crystal; space group; system; functional; remark; result; lab value
CsAsCl4; P21; -; a model fitted to full electron-phonon transport (PBEsol, on bands fitted to HSE06's); -; peak directionally averaged thermoelectric power factor for electrons, predicted by a model fit to full matrix elements 3.8 μW/(cm K²); -
tetragonal NaNdO₁₂Sr₂Ti₄; P-42m, #111; -; DFT-HSE06; 4f levels left out; "computed smallest direct band-gap energy Eg,dir 3.51 eV; computed energy gap including spin-orbit interaction 3.47 eV"; -
trigonal Bi₂O₆Sr; P-31m, #162; -; strained cells' stresses (r2SCAN+rVV10); -; input longitudinal modulus for the AMSET calculation 138 GPa; -
orthorhombic Pd₂Sn; Pnma, #62; -; r2SCAN, at 300 K with vibrations; -; equilibrium volume at 300 K (r2SCAN + phonons) 17.04 Å^3/atom; -
Li8GeO6; P63cm; -; DFT-r2SCAN; -; volume per atom 9.2 Å^3/atom; volume = 9.37 Å³/atom (diffraction)
orthorhombic TaW; Cmmm, #65; -; r2SCAN+rVV10; -; compression modulus 261 GPa; -
CeNiIn; P-62m; -; DFT-r2SCAN; -; volume per atom 21.1 Å^3/atom; -
Li2Ga7; R3m; (01-12) surface; DFT-r2SCAN; may be polar; surface energy σ 0.87 J/m^2; -
tetragonal SrTe₅Th₂; I4/mcm, #140; -; r2SCAN+rVV10; -; "shear elastic modulus 22 GPa; E-modulus 57 GPa"; -
monoclinic CuNbTe₂; P2₁/m, #11; -; DFT-r2SCAN; -; "width of the spectral range with hyperbolic behavior 0.00 eV; chroma √(a*² + b*²) 3; perceptual lightness L* 70; a* (CIE 1976 L*a*b*) -3; b* (yellowness/blueness) -2; minimum plasma frequency over polarization directions 1.50 eV"; -
tetragonal rutile O₂Sn; -; -; r2SCAN with independent particles and HSE06's gap, where absorption reaches 1 per μm; 0.78 eV above the gap; threshold energy hν for an absorption coefficient of 1 per micron 3.63 eV; -
orthorhombic BaBiPd₂; Pnma, #62; -; DFT-r2SCAN; -; volume per atom 25.9 Å^3/atom; -
tetragonal O₁₂Sr₄TiZr₃; P4/mmm, #123; -; DFT-r2SCAN; -; total magnetic moment per atom 0.00 μB/atom; -
monoclinic Ag₂CdS₂Se₂Sn; C2, #5; -; DFT-r2SCAN; -; ΔEf -0.44 eV atom⁻¹; -
rhombohedral Dy₄P₃; R-3m, #166; -; DFT-r2SCAN; -; "density 7.08 g cm⁻³; N(EF) 0.26 per eV per atom"; -
Hg8Bi; P-1; (-211) surface; r2SCAN+rVV10; -; E_vac − EF 4.23 eV; -
Hf2Se3; Cc; -; DFT-r2SCAN; -; "square root of the Fermi-surface average of v_F² 4.30 10⁵ m/s; unscreened plasma frequency along a 3.50 eV; b-axis plasma energy ħω_p 3.70 eV; plasma frequency for light polarized along c 1.46 eV"; -
monoclinic CaGeTe₂; Pm, #6; -; DFT-HSE06; -; computed VBM–CBM gap 1.34 eV; -
FeZrF6; R-3; -; DFT-r2SCAN; -; total magnetic moment per atom 0.00 μB/atom; -
orthorhombic ordered Sn₀.₈₇₅Ge₀.₁₂₅O₂; Immm, #71; -; DFT-HSE06; -; total magnetic moment per atom 0.00 μB/atom; -
alpha-Al₁₁La₃; -; -; isotropic Eliashberg theory in r2SCAN; -; r2SCAN superconducting transition temperature from isotropic Eliashberg theory including any spin-orbit correction 0.0 K; -
α-BiB3O6; C2; -; HSEsol; -; "computed smallest direct band-gap energy Eg,dir 5.84 eV; density 4.96 g cm⁻³; energy relative to competing phases 36 meV atom⁻¹"; density = 5.033 g/cm³ (α, single crystal)
orthorhombic Fe₂Sc₂Te₅; Cmc2₁, #36; (010) facet; DFT-r2SCAN; -; E_vac − EF 5.03 eV; -
monoclinic Br₈CuMn₃; C2/m, #12; -; r2SCAN+U+rVV10; -; volume per atom 26.2 Å^3/atom; -
tetragonal Cu₂GeMgSe₄; I-4, #82; -; DD-RSH-CAM with spin-orbit coupling; -; computed VBM–CBM gap 1.62 eV; -
trigonal As₂MgZn₂; P-3m1, #164; -; DFT-HSE06; -; computed VBM–CBM gap 0.68 eV; -
monoclinic La₂Tc₂U; C2/c, #15; (11-1) facet; r2SCAN+rVV10; -; E_vac − EF 3.01 eV; -
Mg2AlAsN4; Pmn21; temperature: 300; Boltzmann equation in the hybrid HSE06; -; "average κL at 300 K (HSE06, BTE) 67.48 W m⁻¹ K⁻¹; LTC in the most thermally resistive direction at 300 K from the phonon Boltzmann equation at the HSE06 level 50.56 W m⁻¹ K⁻¹; anisotropy factor κ_lat(max)/κ_lat(min) at T = 300 K from the BTE with the HSE06 hybrid functional 1.54; HSE06 mean relative line width of the phonon modes at 300 K from the Peierls-Boltzmann equation 0.41 %; off-diagonal share of the lattice thermal conductivity at 300 K in an HSE06 BTE calculation 0.34 %"; -
monoclinic AgRhS₂; P2₁/m, #11; -; DFT-HSE06; -; computed smallest direct band-gap energy Eg,dir 1.95 eV; -
hexagonal Co₅Ga; P-62m, #189; -; DFT-r2SCAN; -; compression modulus 205 GPa; -
monoclinic N₆TaZr₅; C2/m, #12; -; DFT-r2SCAN; -; ΔEf -1.78 eV atom⁻¹; -
Li8TaO6; P-1; -; DFT-r2SCAN; -; "density 4.27 g cm⁻³; energy relative to competing phases 91 meV atom⁻¹; cohesive energy per atom 4.69 eV atom⁻¹"; -